| formula | space group | system | method | remark | average volume per atom [Å³ per atom] | expt. |
|---|---|---|---|---|---|---|
| orthorhombic Li3FeN2 | Ibam | +1% [010] uniaxial strain | PET-OMat-S (machine-learned potential) | - | 9.1 | - |
| cubic PbZrO3 | Pm-3m | - | DFT (PBEsol) | - | 14.3 | PbZrO3 (Pbam): volume 14.25 Å³/atom (300 K, diffraction) |
| monoclinic Ni4SiHf3 | Pm | - | DFT (PBEsol) | - | 14.6 | - |
| Nb2MoRu3Si3 | Amm2 | - | r2SCAN meta-GGA | - | 14.5 | - |
| monoclinic K2Sn2Se5 | C2/c | under 1.5 GPa | r2SCAN meta-GGA | - | 28.9 | - |
| orthorhombic InGa3As4 | Amm2 | - | r2SCAN meta-GGA | - | 24.2 | - |
| tetragonal CaSrTi2O6 | P4/mmm | under 6 GPa | rigid-ion Morse (force field) | - | 11.4 | - |
| Al3BP2As2 | Pmm2 | - | r2SCAN meta-GGA | - | 19.4 | - |
| tetragonal CdCu | P4mm | - | DFT (PBEsol) | - | 15.5 | - |
| monoclinic Bi2Sb4SeTe8 | Cm | biaxially strained by +3% in the (100) plane | PBE+D3(BJ) | - | 32.5 | - |
| Hg6ZnS7 | I-4m2 | - | PET-MAD-S 1.6 (machine-learned potential) | - | 25.1 | - |
| bcc Au | - | - | MACE-MPA-0 (machine-learned potential) | - | 18.2 | Au (Fm-3m): volume 16.96 Å³/atom (diffraction) |
| orthorhombic VCoSi | Amm2 | biaxially strained by -1.5% in the (001) plane | DFT (PBEsol) | - | 11.2 | unstrained VCoSi (Pnma): volume 12.23 Å³/atom (293 K, diffraction) |
| orthorhombic MoMnO4 | Cmmm | - | DFT (PBEsol) | - | 10.0 | MoMnO4 (C2/m): volume 14.23 Å³/atom (diffraction) |
| CaSc2Si2 | P4mm | - | PET-OMAD-S+D3(BJ) (machine-learned potential) | - | 27.7 | - |
| orthorhombic Zn7SSe6 | Imm2 | +2.4% [100] uniaxial strain | PET-OMAD-S (machine-learned potential) | - | 22.1 | - |
| trigonal MnFe2 | P-3m1 | biaxially strained by -4.5% in the (0001) plane | DFT (PBE) | doubtful: the cell isn't fully relaxed | 9.8 | - |
| tetragonal CdSn4S5 | I4/mmm | - | DFT (PBEsol) | - | 23.1 | - |
| B2 TiRu | - | - | r2SCAN meta-GGA | - | 14.5 | volume 14.47 Å³/atom (diffraction) |
| orthorhombic TaNbN2 | Pmma | -1% [010] uniaxial strain | r2SCAN meta-GGA | - | 10.6 | - |
| hexagonal CdBi2 | P6/mmm | - | DFT-LDA | - | 27.9 | - |
| MgCdSTe | R3m | - | DFT (PBE) | - | 29.4 | - |
| tetragonal Ag2FCl | P4/mmm | - | PBE+D3(BJ) | - | 18.1 | - |
| Al3B5N8 | Pmm2 | - | rev-vdW-DF2 | - | 10.3 | - |
| CrFeB8 | C2/m | - | DFT (PBEsol) | - | 7.2 | - |
| cubic GaP | - | - | GFN1-xTB (tight binding) | - | 22.5 | volume 20.24 Å³/atom (diffraction) |
| cubic Rb3Bi | Fm-3m | - | r2SCAN meta-GGA | - | 45.6 | - |
| cubic Mn4N | Pm-3m | biaxially strained by +1.2% in the (111) plane | DFT (PBEsol) | - | 10.2 | unstrained Mn4N (Pm-3m): volume 11.57 Å³/atom (diffraction) |
| MgZn3S4 | Pm-3m | - | SevenNet-0 (machine-learned potential) | - | 17.0 | - |
| orthorhombic Ta3Ni4B7 | Cmcm | - | DFT (PBE) | - | 9.4 | - |
| LaMn2Li3 | P6/mmm | +2.4% uniaxial strain along [1-100] | DFT (PBEsol) | - | 19.0 | - |
| orthorhombic AlTaO4 | Pbcn | biaxially strained by -0.5% in the (010) plane | PET-MAD-S 1.6 (machine-learned potential) | - | 10.0 | unstrained AlTaO4 (Pbcn): volume 10.06 Å³/atom (diffraction) |